DFT results

formula; space group; system; theory; remark; top zone-centre optical mode [cm-1]; measured
hcp Hf; P63/mmc; +4.5% shear strain between [1-100] and [11-20]; DFT (r2SCAN); without LO-TO splitting; 92; -
L12 Ir3Nb; -; on the lattice of HfIr3; DFT-PBE; without LO-TO splitting; 148; -
Zn4SeTe3; P-4m2; -; PET-OMAD-S (machine-learned potential); without LO-TO splitting; 208; -
antifluorite Mg2Sn; Fm-3m; -; revPBE; without LO-TO splitting; 237; highest zone-centre phonon 221 cm⁻¹ (antifluorite, ceramic, 300 K, Raman spectroscopy)
HfTiO4; I41/amd; -; DFT-PBEsol; without LO-TO splitting; 915; -
cubic K3Sb; -; -; DFT-PBEsol; without LO-TO splitting; 116; -
wurtzite CdS; P63mc; +1.5% biaxial strain in the (0001) plane; DFT-PBEsol; without LO-TO splitting; 290; CdS (F-43m): highest zone-centre phonon 246 cm⁻¹ (film, 4.1 nm, 100 K, in situ resonant Raman)
rhombohedral LaAlO3; R-3c; at 12 GPa; DFT-PBEsol; without LO-TO splitting; 823; -